DFT results

GGA-PBE run on CaCuOS [Pmmm] finished: volume per atom = 16.8 Å³/atom
optB88-vdW run on Sb4PI [P4mm, tetragonal] finished: volume per atom = 31.0 Å³/atom
PET-MAD-S 1.6+D3(BJ) (machine-learned potential) run on cubic TiCaO3 [Pm-3m, cubic] finished: volume per atom = 11.3 Å³/atom [lab value: TiCaO3 (Pnma): volume 11.17 Å³/atom (diffraction)]
EAM (force field) run on Co7Mo3Ti3 [R3m, rhombohedral], -1.5% biaxial strain in the (11-20) plane finished: volume per atom = 13.5 Å³/atom